formula & symmetry & method & atomic volume [Å3/atom] & observed \\
\hline
cubic SZn & - & PBEsol+D3 & 19.1 & volume 19.84 Å³/atom (diffraction) \\
HfSiO4 & P21 & DFT-PBEsol & 20.8 & HfSiO4 (I41/amd): volume 10.73 Å³/atom (diffraction) \\